| crystal | space group | case | theory | remark | ionisation energy [eV] | measured |
|---|---|---|---|---|---|---|
| Sn3S2Se4 | R3 | free-standing 2D crystal, 2 layers | PBE | doubtful | 6.23 | - |
| Ge2SSe | Pmc21 | sheet, 3 layers | HSE06 | doubtful | 4.84 | Ge2SSe (alloy, Pnma): ionisation energy = 5.6 eV (XPS) |
| ordered Mg0.8Zn0.2O | C2/m | (1 0 0) surface, 4.3 Å film | LDA | - | 4.69 | - |
| antifluorite dimagnesium germanide | - | (1 1 1) surface, 3.7 Å film | r2SCAN | - | 3.59 | - |
| wurtzite gallium mononitride | - | (10-10) surface, 8.3 Å film | LDA | - | 6.03 | GaN (P63mc): ionisation energy = 7.5 eV (p-type; sum of electron affinity and band gap) |
| Cd4As2S | P3m1 | (11-20) surface, 6.7 Å film | PBE | - | 5.09 | - |
| CdSnSSe | R3m | free-standing 2D crystal, 1 layer | LDA | doubtful | 5.78 | - |
| ferroelectric lithium metatantalate | R3c | (11-20) surface, 10.3 Å film | WC | - | 6.72 | - |
| ordered ZnS0.2Se0.4Te0.4 | R3m | (11-20) surface, 8.1 Å film | AM05 | - | 5.37 | - |
| gallium monosulfide | R-3m | free-standing 2D crystal, 3 layers | LDA | - | 5.82 | GaS (P63/mmc): ionisation energy = 6.5 eV (ultraviolet photoemission in ultrahigh vacuum) |
| PbGeS2 | - | sheet | HSE06 | - | 4.61 | - |
| NaTaN2 | R-3m | (11-20) surface, 6.2 Å film | PBEsol | - | 3.89 | - |
| Al6C3SeS2 | - | (10-10) surface slab, about 10 Å thick ({11-20} on the underlying hexagonal axes), with Sc for the outermost Al | SCAN | - | 3.46 | - |
| MoSnO5 | P2_1/m | free-standing 2D crystal, 1 layer | HSE06@PBE | - | 9.51 | - |
| α-gallium(III) fluoride | - | (10-10) surface, 4.3 Å film | PBE | - | 9.92 | - |
| GaAl4Sb5 | Imm2 | (100) surface, 4.3 Å film | r2SCAN | - | 5.32 | - |